Calculated properties

* β-KSiH3: HSE06 average volume per atom 16.4 A^3/atom [experiment: volume 16.26 Å³/atom (diffraction)]
* CsAu2Sn2 (C2/m, No. 12): r2SCAN average volume per atom 32.8 A^3/atom
* ordered BeSe0.5S0.5 (P-4m2, No. 115): r2SCAN+rVV10 average volume per atom 15.7 A^3/atom
* KNaLaNbO5 (P4/nmm, No. 129): HSE06 average volume per atom 15.5 A^3/atom [experiment: volume 15.55 Å³/atom (diffraction)]